Simulation summary

According to LDA, HgLiKF6 [P312, #149] has a calculated band gap Eg of 0.0 eV.

At the HISS+SOC level, In2CdGeN4 [I-42m, #121] shows a calculated band gap Eg of 1.9 eV.

According to r2SCAN+D3(BJ), Ag3InAl2Se6 [I-4] has a calculated band gap Eg of 1.3 eV.

According to r²SCAN, rock salt titanium nitride [Fm-3m, #225] (-2% biaxial strain in the (111) plane) has a calculated band gap Eg of 0.0 eV. Experimentally, unstrained TiN (rock-salt (B1), Fm-3m) has a band gap of 0 eV (a metal, no gap).

At the HSE06 level, Zn4CdTe5 [P3m1, #156] (-1% biaxial strain in the (0001) plane) shows a calculated band gap Eg of 1.8 eV.

At the HSE06 level, CuAu3 [I4/mmm, #139] shows a calculated band gap Eg of 0.0 eV. Experiment gives CuAu3 (ordered L1_2, Pm-3m) a band gap of 0 eV (metallic, no gap).

According to TPSS, NiAs-type CuSn has a calculated band gap Eg of 0.0 eV.

At the HSEsol level, YInTe2 [Amm2] shows a calculated band gap Eg of 0.2 eV.

According to LDA (VWN), Cd2TeS [P-4m2, #115] has a calculated band gap Eg of 0.3 eV.

According to HSE06, zinc blende indium nitride has a calculated band gap Eg of 0.5 eV. When it is measured, the band gap is 0.61 eV (zincblende, direct).

At the PBEsol+SOC level, In2Pt3Sr [P6/mmm, #191] shows a calculated band gap Eg of 0.0 eV.

At the HSE06+D3 level, ZrAs2O6F2 [P-3m1, #164] shows a calculated band gap Eg of 5.9 eV.

According to PBEsol+D3(BJ), TlKS [P21/m, #11] has a calculated band gap Eg of 1.3 eV.

According to r2SCANh, B3As2Sb [Imm2, #44] (+2.4% biaxial strain in the (010) plane, other dimensions held) has a calculated band gap Eg of 1.6 eV.

At the HSEsol+SOC level, GaZr4Si [I422, #97] shows a calculated band gap Eg of 0.0 eV.

According to HSE06, Au2RbCsO4 [Amm2, #38] (at 2 GPa) has a calculated band gap Eg of 3.3 eV.

At the HSE06 level, BaReF6 [R-3] shows a calculated band gap Eg of 4.1 eV.

At the PBEsol+SOC level, ScSnTe [P4/nmm] (at 1 GPa) shows a calculated band gap Eg of 0.0 eV.

At the HSE06 level, SrLaCu2P2 [P-3m1] (on the lattice of SrLaPt2P2) shows a calculated band gap Eg of 0.0 eV.

At the r2SCAN+D3(BJ) level, Sb2S2Se [R-3m, #166] (at 4.5 GPa) shows a calculated band gap Eg of 0.3 eV. As measured, Sb2S2Se (alloy, Pnma) has a band gap of 1.42 eV (film, optical transmission).

At the HSE06 level, AuCuPd2V6 [Amm2, #38] (-3% uniaxial strain along [001]) shows a calculated band gap Eg of 0.0 eV.

At the r²SCAN level, Au4ZrMg2Ge [P4/mmm, #123] (on the lattice of Mg2ZrRh4Ge) shows a calculated band gap Eg of 0.0 eV.

At the mBEEF level, CdMgS2 [R3m, #160] (+0.75% biaxial strain in the (0001) plane) shows a calculated band gap Eg of 2.7 eV.

At the PBEsol+D3(BJ)+SOC level, zinc blende cadmium sulphide (+1.5% shear strain between [110] and [001]) shows a calculated band gap Eg of 0.9 eV. As measured, unstrained CdS (zincblende, F-43m) has a band gap of 2.4 eV (300 K, direct).